DFT results

orthorhombic NiMnTiO4 (Imma), transition: Curie; r2SCAN+U fit to orders, Monte Carlo; Curie temperature TC by total-energy mapping 70 K
orthorhombic NaEuSnBi (Amm2); r²SCAN; volumetric mass density 6.45 g cm⁻³; decomposition energy (negative if stable) 126 meV atom⁻¹; cohesive energy (E_coh) 2.75 eV per atom; N(EF) 0.35 per eV per atom
hexagonal Cr2B (P6222); GGA-PBE; average volume per atom 9.4 Å³ per atom; vs experimental value: Cr2B (I4/mcm): volume = 9.67 Å³/atom (diffraction)
rhombohedral Y3CrO6 (R-3); r2SCAN+U; volumetric mass density 5.12 g cm⁻³; decomposition energy (negative if stable) 30 meV atom⁻¹
rhombohedral MnVF6 (R-3); r2SCAN+U; average volume per atom 13.2 Å³ per atom
trigonal CeCrOsO6 (P312); r2SCAN with spin-orbit coupling in second variation; orbital magnetic moment of the most magnetic atom (r2SCAN) -0.032 μ_B
tetragonal SrPdF4 (I4/mcm); GGA-PBE; volumetric mass density 4.74 g cm⁻³; decomposition energy (negative if stable) -25 meV atom⁻¹; cohesive energy (E_coh) 4.24 eV per atom; vs experimental value: density = 4.97 g/cm³ (KBrF4 type, pycnometry)
cubic Cs6K20NaF27 (Fm-3m); HSE; formation energy from the elements -2.74 eV per atom
BaHgPb (P-3m1); r²SCAN; volumetric mass density 8.62 g cm⁻³; decomposition energy (negative if stable) 33 meV atom⁻¹; cohesive energy (E_coh) 2.39 eV per atom; N(EF) 0.35 per eV per atom
cubic Ni5Pt4Al7 (P-43m); GGA-PBE; formation energy from the elements -0.73 eV per atom
rhombohedral WSeS (R3m); r2SCAN with spin-orbit coupling; energy gap from the r2SCAN meta-GGA with spin-orbit interaction 1.00 eV; vs experimental value: WSeS (R3m): optical gap = 1.84 eV (film, 1 layer, photoluminescence band centre)
pyroxene-type BiGaO3; r2SCAN+rVV10; magnetic moment 0.00 μ_B/atom
MnInSb2 (I-42d); r²SCAN; maximum on-site magnetic moment 4.09 μ_B; volume magnetization μ0M 0.36 T; Fermi-level spin polarization magnitude 100 %; energy of the lowest non-ferromagnetic order relative to the ferromagnetic state 114 meV per magnetic atom
tetragonal Tl2MgBr4 (I4/mmm); r2SCAN+rVV10; formation energy from the elements -1.24 eV per atom
Cs3AuSn2O3 (P-3m1); vdW-DF3-opt2; volumetric mass density 5.65 g cm⁻³; decomposition energy (negative if stable) 29 meV atom⁻¹
CsAuS3 (P21/c); r2SCAN+rVV10; G 7 GPa; E-modulus 18 GPa
cubic NiZrF6 (Fm-3m); r2SCAN+U; magnetic moment 0.00 μ_B/atom
cubic CaY2Se4 (Fd-3m); GGA-PBE; calculated direct band gap 2.17 eV
tetragonal Rb2MnVO4 (I-4); r²SCAN; formation energy from the elements -2.17 eV per atom
tetragonal EuMg2In5 (P4/mmm); GGA-PBE; G 22 GPa; E-modulus 56 GPa
monoclinic Ta2VRu3 (P2/m); GGA-PBE; volumetric mass density 12.93 g cm⁻³; cohesive energy (E_coh) 7.26 eV per atom; N(EF) 0.97 per eV per atom
orthorhombic La4Mg2NiAl3 (Immm); r²SCAN; average volume per atom 27.1 Å³ per atom
tetragonal RbCr2OSe2 (P4/mmm); r2SCAN+rVV10; average volume per atom 20.0 Å³ per atom
monoclinic FeHPO4 (P21); r2SCAN+U; maximum on-site magnetic moment 3.44 μ_B; volume magnetization μ0M 0.00 T; energy of the lowest non-ferromagnetic order relative to the ferromagnetic state -9 meV per magnetic atom